Simulation summary

At the DFT-LDA level, an atomically thin sheet of Ca₂CuO₂Br₂ (in-plane strain: +2.4%, biaxial) shows a density of states within about 0.2 eV of the Fermi level of 0.156 states/eV per atom, an energy relative to the unstrained cell of 14.04 meV/atom and a mean in-plane stress, positive in tension of 4.214 N/m. At the DFT (PBEsol) level, rhombohedral Co₃PdSi₄ (space group No. 146) (at a pressure of 16 GPa) shows a density of states within about 0.2 eV of the Fermi level of 0.398 states/eV per atom. At the DFT (PBEsol) level, rhombohedral GaAlN₂ (space group No. 166) shows a volume of 8.9 Å³/atom. According to DFT (PBEsol), hcp Au has a density of 19.23 g/cm³, a mean distance to the nearest neighbour of 2.859 Å, a lattice constant a of 2.859 Å, a lattice constant c of 4.804 Å and a mean distance from the Au site to its 12 nearest neighbours of 2.887 Å. In the lab, it shows a = 2.9, c = 4.88 Å (diffraction). In the lab, Au (native gold, Fm-3m) shows a density of 19.3 g/cm³. According to GFN1-xTB (tight binding), fluorite-type CoSi₂ (at a pressure of 3 GPa) has a volume of 13.5 Å³/atom. As measured, CoSi2 (Fm-3m) at ambient pressure has a volume of 12.87 Å³/atom (diffraction). At the r2SCAN+D3(BJ) level, trigonal InGa₃Se₃S (space group No. 156) (at a pressure of 6 GPa) (remark: doubtful) shows a shortest distance from In to its first shell of neighbours of 2.548 Å. According to PET-OMat-S (machine-learned potential), rhombohedral In₂NSe (space group No. 166) has an energy of formation of 0.08 eV/atom. At the DFT-LDA level, hexagonal Sc₂YAlO₆ (space group No. 187) (remark: doubtful) shows a hole mass (harmonic mean over directions) of 2.528 m_e. At the DFT-LDA level, diamond-cubic Ge (space group Fd-3m) shows a volume of 21.9 Å³/atom. In the lab, it shows a volume of 22.63 Å³/atom (diffraction). At the rev-vdW-DF2 level, SiTe2 (space group Ibam) shows a volume of 34.3 Å³/atom. At the r2SCAN+rVV10 level, trigonal SnPBr (space group No. 156) (at a pressure of 2 GPa) shows a calculated band gap of 0.64 eV. At the DFT (PBE) level, monoclinic CoGe (space group C2/m) (+2.4% biaxial strain in the (001) plane) shows a density of states within about 0.2 eV of the Fermi level of 0.626 states/eV per atom. According to r2SCAN meta-GGA, rhombohedral Nb₃Ta₃PtAl (space group No. 146) has a volume of 17.3 Å³/atom. At the DFT (PBEsol) level, monoclinic InGaAsBi (space group No. 8) shows a volume of 29.8 Å³/atom. At the DFT (PBEsol) level, orthorhombic CrNbS₄ (space group No. 65) (ferromagnetic) shows a lattice constant a of 8.030 Å, a lattice constant b of 8.150 Å, a lattice constant c of 3.357 Å, a density of 4.129 g/cm³ and a mean distance to the nearest neighbour of 2.328 Å. At the MACE-MPA-0 (machine-learned potential) level, Ga2AlP2As (space group I-4m2) shows a lowest optical phonon at the zone centre (negative if imaginary) of 82.95 cm⁻¹. At the DFT (PBEsol) level, MnCo3PbGa3 (space group R3) (+2% biaxial strain in the (0001) plane) shows a lattice constant a of 6.893 Å, a lattice constant c of 8.185 Å, a density of 9.587 g/cm³, a mean distance to the nearest neighbour of 2.452 Å, a shortest distance from Pb to its first shell of neighbours of 2.601 Å and a longest distance from Pb to its first shell of neighbours of 3.189 Å. At the DFT (PBE) level, RuIr (space group P4/mmm) shows a volume of 14.1 Å³/atom. At the MACE-MPA-0 (machine-learned potential) level, ScZr3Si4 (space group Imm2) (+2% biaxial strain in the (001) plane) shows an energy relative to the unstrained cell of 13.65 meV/atom and a mean in-plane stress, positive in tension of 5.856 GPa. According to DFT (PBEsol), CoNi2Cu3 (space group Cm) has a net moment of 0.39 μB/atom. At the DFT (PBEsol) level, orthorhombic Hg₃S₂Se (space group No. 44) shows a calculated band gap of 0.00 eV. At the DFT (PBEsol) level, sillimanite (Al₂SiO₅) ((100) biaxial strain, ε = -3%) shows a lattice constant a of 7.939 Å, a lattice constant b of 5.616 Å, a lattice constant c of 7.292 Å, a density of 3.310 g/cm³, a mean distance to the nearest neighbour of 1.671 Å and a shortest distance from O to its first shell of neighbours of 1.583 Å. In experiments on Al2SiO5 (sillimanite, Pnma), a = 7.49 Å (approximate, on the paper's own axes). In experiments on unstrained Al2SiO5 (sillimanite, Pnma), the density is 3.2 g/cm³ (approximate). At the DFT-LDA level, hexagonal MnB₂ (space group No. 191) (remark: not the ground state) shows a net moment of 0.54 μB/atom. When MnB2 (P6/mmm) is measured, the saturation moment per atom is 0.0833 μB (AlB2 type, bulk magnetic measurements). At the PET-MAD-S 1.6 (machine-learned potential) level, Zr4CdGeC2 (space group P-6m2) shows a bulk modulus of 118 GPa. At the SevenNet-0 (machine-learned potential) level, trigonal MoHfC₂ (space group No. 164) shows an energy of formation of -0.32 eV/atom. According to GFN1-xTB (tight binding), hexagonal SnGe₃ (space group No. 186) ((0001) biaxial strain, ε = +1%) has a volume of 26.5 Å³/atom. At the DFT (PBE) level, monoclinic BiGa₂AlN₄ (space group No. 6) shows a volume of 13.4 Å³/atom. According to DFT (PBEsol), orthorhombic WMo (space group No. 65) has a density of states within about 0.2 eV of the Fermi level of 0.540 states/eV per atom and a mean Fermi velocity of 7.582 10⁵ m/s. At the DFT (PBEsol) level, tetragonal PbAl₂TiO₆ (space group No. 123) (remark: doubtful) shows a hole mass (harmonic mean over directions) of 2.254 m_e. At the r2SCAN meta-GGA level, monoclinic Na3YCl6 (space group P21/c) shows a shortest distance from Y to another atom of 2.618 Å. At the r2SCAN meta-GGA level, monoclinic Ti₃MoSi₂C₆ (space group No. 5) (+2% (001) biaxial strain, out-of-plane dimension fixed) shows a density of states within about 0.4 eV of the Fermi level of 0.457 states/eV per atom, an energy relative to the unstrained cell of 12.24 meV/atom and a mean in-plane stress, positive in tension of 7.709 GPa. At the r2SCAN meta-GGA level, tetragonal GeSb₂Te₄ (space group No. 119) (at a pressure of 1.5 GPa) shows a lattice constant a of 6.023 Å, a lattice constant c of 11.89 Å, a density of 6.365 g/cm³, a mean distance to the nearest neighbour of 2.973 Å, a shortest distance from Te to its first shell of neighbours of 2.921 Å and a longest distance from Te to its first shell of neighbours of 3.041 Å. As measured, GeSb2Te4 (stable, layered, R-3m) at ambient pressure has a density of 6.467 g/cm³ (calculated from lattice parameters).